Calculated properties

CrB-type HfAl (Cmcm), spin-orbit: if heavy by Ziman's formula (on r2SCAN's electron-phonon coupling, with PBEsol's spin-orbit correction) → r2SCAN phonon-limited temperature coefficient of resistivity α at 300 K with any correction for spin-orbit coupling 0.358 % per K
CsPbF3 (Amm2), (111) surface by r2SCAN+rVV10 → E_surf 0.20 J/m²
Cu4NbPSe3 (R3m) by r2SCAN → shear elastic modulus 35 GPa, tensile modulus 92 GPa
GaInTe3Se2 (Cm), temperature: 300 by r2SCAN+rVV10 → r2SCAN Boltzmann-transport lattice thermal conductivity κl along the best-conducting direction at 300 K 4.08 W/mK, isotope-pure κph at T = 300 K, averaged over directions (BTE, r2SCAN) 2.01 W/mK, τ_4ph⁻¹/τ_tot⁻¹ for heat-carrying modes (r2SCAN-BTE, T = 300 K) 12.2 %, r2SCAN BTE mean free path Λ50 at 50% thermal conductivity accumulation at 300 K 17.6 nm, phononic thermal conductivity κph parallel to the crystallographic a axis at 300 K from the BTE at the r2SCAN level 0.90 W/mK, κph(300 K) parallel to b from the Peierls–Boltzmann equation at the r²SCAN level 4.08 W/mK
LiAsP2O7 (C2) by r2SCAN → mass density 3.39 g cm⁻³, ΔE vs. competing phases 76 meV atom⁻¹, cohesive energy of the solid 4.89 eV/atom
(101)-oriented UBiCsO6 surface (Imma) by r2SCAN → VBM depth below vacuum 5.11 eV
GaZn3O3N (P3m1) by HSE06 → computed minimum direct band gap 2.36 eV, computed energy gap including spin-orbit interaction 2.35 eV, mass density 5.78 g cm⁻³, ΔE vs. competing phases 5 meV atom⁻¹
(210)-oriented MnNiMgF6 surface (P42nm) by r2SCAN+U (remark: may be polar) → E_surf 0.81 J/m²
(110)-oriented AlReSc2 surface (Fm-3m) by r2SCAN → work function 3.79 eV
BeCaBCN (Fmmm), temperature: 300 by Boltzmann equation in PET-MAD, on a structure that the potential relaxed and DFT didn't → fractional contribution of the wave-like channel to κph at T = 300 K from the BTE using a machine-learning potential (MLP) 2.36 %, MLIP-BTE ratio of four-phonon to total scattering for heat-conducting modes at T = 300 K 11.3 %, phonon MFP at 50% of cumulative κL at 300 K from the Boltzmann transport equation with an MLIP 16.1 nm, κ_lat (a axis, 300 K, MLIP-BTE) 29.17 W/mK, κph,b (300 K, MLIP + BTE) 20.54 W/mK, c-axis κ_lat at 300 K from Boltzmann transport with a machine-learned force field 7.48 W/mK
IrCaSi (P4/nmm) by r2SCAN → formation energy from the elements -0.88 eV/atom
ScTe3 (Cmcm) by r2SCAN → formation energy from the elements -0.79 eV/atom
IrSr2K (R-3m) by r2SCAN+rVV10 → maximum plasma frequency over all directions 3.12 eV
chalcopyrite BeSiP2 by TASK → computed difference between the minimum direct gap and the fundamental gap with the TASK functional 0.01 eV
(001)-oriented RuAsSe surface (P21/c) by r2SCAN+rVV10 → E_surf 1.44 J/m²
(110)-oriented Ti2ZrHf2N5 surface (I4/mmm) by r2SCAN → work function 2.23 eV
Mo2WGaLiO8 (Cm) by r2SCAN with the gap of HSE06, with independent particles → film extinction coefficient at 633 nm 0.00, film refractive index at 633 nm 2.72
BaO (barium monoxide) (P63/mmc) by HSE06 → formation energy from the elements -2.54 eV/atom; vs measured: BaO (Fm-3m): formation enthalpy = -553.5 kJ/mol
ZnAs2 (zinc diarsenide) (I4122) by HSE06 → atomic volume 21.6 A^3/atom; vs measured: ZnAs2 (P21/c): volume = 23.29 Å³/atom (diffraction)
Y3PN4 (R3m) by r2SCAN → atomic volume 13.6 A^3/atom
Sc2W3O12 (scandium tungstate) (Pbcn) by r2SCAN → total (electronic + ionic) dielectric constant 7.5
BaHfN2 (P4/nmm) by HSEsol → net magnetic moment μ 0.00 Bohr magnetons per atom
ThAsS (P4/nmm) by r2SCAN+rVV10, for the best-conducting or the mean polarisation (remark: above a zero of ε1 at 2.26 eV that is too damped to count) → first plasmon energy Ep (best-conducting or mean polarisation) 17.72 eV
Ti2O3F2 (Immm) by PBE0 → computed energy gap 4.66 eV
CdPd6CaC (P4mm) by r2SCAN → mass density 9.57 g cm⁻³, cohesive energy of the solid 4.23 eV/atom, N(EF) 0.246 per eV per atom
GaSiAsSe (R3m) by r2SCAN+rVV10 → formation energy from the elements -0.38 eV/atom
Sn2MgBaO6 (C2/m) by r2SCAN → mass density 5.12 g cm⁻³, ΔE vs. competing phases 59 meV atom⁻¹, cohesive energy of the solid 5.06 eV/atom
Mo4KO6 (P4/mbm) by r2SCAN → mass density 6.45 g cm⁻³, ΔE vs. competing phases -29 meV atom⁻¹, cohesive energy of the solid 5.59 eV/atom, N(EF) 0.28 per eV per atom
In7Pd9Se4 (R-3m) by r2SCAN+rVV10 → shear elastic modulus 35 GPa, tensile modulus 95 GPa
In2KCsSb8 (C2) by HSE06 → computed energy gap 1.59 eV
(130)-oriented GaTi4N2 surface (Cmcm) by r2SCAN → work function 3.83 eV
Co2Mn3 (I4/mmm) by PBEsol → electrical resistivity due to phonon scattering at 300 K along the least resistive direction 47.10 μΩ·cm, magnitude of the average transport spin polarization (electron–phonon scattering only) 0.00 %, max. current spin polarization P_max over all directions (e–ph scattering only) 0.00 %